| formula | space group | case | observed | theory | volume per atom [Å^3/atom] |
|---|---|---|---|---|---|
| Y2Sc3GaN6 | C2/m | - | - | r²SCAN | 12.2 |
| Ta4NbVN6 | P-6 | at 7.5 GPa | - | GGA-PBEsol | 10.7 |
| Pb2CuTeO6 | I4/m, #87 | - | - | r²SCAN+rVV10 | 12.8 |
| alpha-magnesium antimonide | - | - | volume 26.18 Å³/atom (diffraction) | PET-OMat-S (machine-learned potential) | 26.5 |
| ordered HgTe0.25S0.25Se0.5 | Pm, #6 | - | - | GGA-PBEsol | 29.4 |
| D023 MnPd3 | I4/mmm, #139 | - | volume 14.83 Å³/atom (diffraction) | SevenNet-l3i5 (machine-learned potential) | 15.3 |
| YMn6Sn4Ge2 | P6/mmm, #191 | - | - | PET-OMat-S (machine-learned potential) | 16.6 |
| SnGeSi4N8 | Pm | +2.4% uniaxial strain along [100] | - | GGA-PBE | 12.0 |